Calculated properties

Calculations on L12 Fe3Pt [Pm-3m] with PBEsol yield a volume of 12.4 Å³ per atom. Experiment gives it a volume of 14.49 Å³/atom (diffraction).